Calculated properties

PBE0@PBE predicts that Tl3PBr6 in Fm-3m (P = 1.5 GPa) has a calculated band gap of 1.30 eV.
DFT-PBEsol predicts that DyBi2O4I in P4/mmm has a calculated band gap of 0.00 eV.
LDA (VWN) predicts that FePt2Ni9 in P4/mmm (under biaxial strain of +1% in the (110) plane) has a calculated band gap of 0.00 eV.
DFT (LDA) gives hexagonal BN a calculated band gap of 3.36 eV. Measurements on it find a band gap of 6.4 eV (hexagonal, approximate).
PW91 gives WZrS3Se in P3m1 (P = 4 GPa) a calculated band gap of 0.00 eV.
revPBE predicts that MnS in R-3m has a calculated band gap of 0.71 eV.
GFN1-xTB (tight binding) predicts that Si2CGe in P3m1 (under biaxial strain of +3% in the (0001) plane) has a calculated band gap of 0.00 eV.
PBE+D3(BJ) gives W2SeTe3 in P3m1 a calculated band gap of 0.62 eV.
DFT (r2SCAN) predicts that LaScO3 in R-3c has a calculated band gap of 4.63 eV. Experiment gives LaScO3 (Pnma) a band gap of 6.0 eV (onset of optical conductivity).
rSCAN gives TaNbO5 in Pm (under biaxial strain of +2% in the (010) plane) a calculated band gap of 2.27 eV.
hybrid DFT (HSE06) predicts that Ca3SiO in Imma has a calculated band gap of 0.58 eV. As measured, Ca3SiO (Imma) has a band gap of 0.87 eV (powder, diffuse reflectance).
DFT-PBEsol gives AlB2-type HfB2 in P6/mmm (-1.6% uniaxial strain along [0001]) a calculated band gap of 0.00 eV. As measured, unstrained HfB2 (P6/mmm) has a band gap of 0 eV (a metal, no gap).